According to LDA+SOC, antifluorite lithium selenide (Fm-3m) ((001) plane strained biaxially by +1.5%) has a conduction-band effective mass of 0.38 m₀.
At the AM05 level, ordered Ga0.25Al0.75N (I-42m) ((100) plane strained biaxially by -3%) (remark: doubtful) shows a conduction-band effective mass of 0.38 m₀.
According to r2SCAN meta-GGA, RbN3 (P4/mmm) has a conduction-band effective mass of 0.64 m₀.
According to r2SCAN meta-GGA, CsYTe2 (R-3m) has a conduction-band effective mass of 0.44 m₀.
Experimentally, In0.5Ga0.5P (alloy, F-43m) has an electron mass of 0.092 m_e (film, optically detected cyclotron resonance). At the AM05 level, CuAu-ordered In0.5Ga0.5P (P-4m2) ((001) plane strained biaxially by -1%) shows a conduction-band effective mass of 0.09 m₀.
As measured, CdS (hexagonal, P63mc) at ambient pressure has an electron mass of 0.21 m_e. At the SCAN level, cubic cadmium(II) sulfide (F-43m) (at a pressure of 2 GPa) shows a conduction-band effective mass of 0.15 m₀.
At the AM05 level, Ga2AlN3 (P3m1) shows a conduction-band effective mass of 0.21 m₀.
According to WC, beta-sodium azide has a conduction-band effective mass of 1.49 m₀.
According to DFT-LDA, ordered ZnS0.5Te0.5 (P3m1) (at a pressure of 1 GPa) has a conduction-band effective mass of 0.14 m₀.
At the DFT (PBEsol) level, aluminium niobate (C2/c) (remark: doubtful) shows a conduction-band effective mass of 3.84 m₀.
In the lab, CdF2 (Fm-3m) shows an electron mass of 0.4 m_e. According to GLLB-SC, fluorite cadmium(II) fluoride (Fm-3m) has a conduction-band effective mass of 0.47 m₀.
At the DFT (PBE) level, tetragonal lithium indium oxide ((001) plane strained biaxially by -1%) shows a conduction-band effective mass of 0.29 m₀.
At the DFT (PBEsol) level, rock-salt CaSe (Fm-3m) shows a conduction-band effective mass of 0.37 m₀.
According to MS2, lanthanum scandate (P-6m2) has a conduction-band effective mass of 0.54 m₀.
According to DFT (PBEsol), BGaP2 (P-4m2) (remark: doubtful: the gap is so narrow that the bands may be inverted) has a conduction-band effective mass of 0.25 m₀.
At the DFT-LDA level, 2H-tin(IV) sulfide (P-3m1) ((0001) plane strained biaxially by +2%) shows a conduction-band effective mass of 0.36 m₀.
At the DFT (PBEsol) level, calcite-type scandium borate (at a pressure of 3 GPa) shows a conduction-band effective mass of 1.37 m₀.
At the LAK level, aluminum nitride shows a conduction-band effective mass of 0.32 m₀.
At the LAK level, YGaN2 (P-4m2) (+1.5% (110) biaxial strain, out-of-plane dimension fixed) shows a conduction-band effective mass of 0.24 m₀.
According to DFT (PBE), PbTiO3 (P4mm) (remark: doubtful: it relaxed to a cell whose proportions differ from the given one's by over 8%) has a conduction-band effective mass of 1.02 m₀.
According to DFT (PBEsol), InAlN2 (R3m) (+1.5% biaxial strain in the (0001) plane) has a conduction-band effective mass of 0.12 m₀.
According to DFT (PBEsol), calcium acetylide (I4/mmm) has a conduction-band effective mass of 0.43 m₀.
According to RPBE+SOC, MgHgS2 (P-4m2) (-3% uniaxial strain along [001], other dimensions held) has a conduction-band effective mass of 0.18 m₀.
At the DFT-LDA level, In3P2As (I-4m2) (remark: doubtful: the gap is so narrow that the bands may be inverted) shows a conduction-band effective mass of 0.02 m₀.
At the PW91+SOC level, Al3P2Sb (I-4m2) (remark: doubtful) shows a conduction-band effective mass of 0.34 m₀.
In experiments on unstrained GaAs (zincblende, F-43m), the electron mass is 0.07 m_e. According to GLLB-SC, gallium(III) arsenide (under uniaxial strain of +3% in the [001] direction, other dimensions fixed) has a conduction-band effective mass of 0.03 m₀.
At the DFT (PBE) level, marcasite-type ruthenium diphosphide (Pnnm) shows a conduction-band effective mass of 0.71 m₀.
According to DFT (PBE), BaMg2As2 (P-3m1) (in the BaMg2Sb2 lattice) has a conduction-band effective mass of 0.09 m₀.
According to PBE+D3, rock-salt barium sulphide (Fm-3m) ((001) plane strained biaxially by -0.5%) (remark: doubtful) has a conduction-band effective mass of 0.40 m₀.
At the PBEsol+D3 level, hexagonal lanthanum oxysulfide (P-3m1) (at a pressure of 16 GPa) (remark: doubtful) shows a conduction-band effective mass of 0.88 m₀.
At the PBE+D3(BJ) level, cristobalite-type boron phosphate shows a conduction-band effective mass of 0.58 m₀.
According to TPSS, Ba2ZnN2 (I4/mmm) has a conduction-band effective mass of 0.80 m₀.